| Compound | Space group | Method | Result | observed |
|---|---|---|---|---|
| orthorhombic HfNb3CN2 | Imm2 | r2SCAN+SOC | density of states within about 0.2 eV of the Fermi level 0.421 states/eV per atom | - |
| hexagonal LiO | - | vdW-DF3-opt2 | volume 8.1 Å³/atom | volume 8.47 Å³/atom (diffraction) |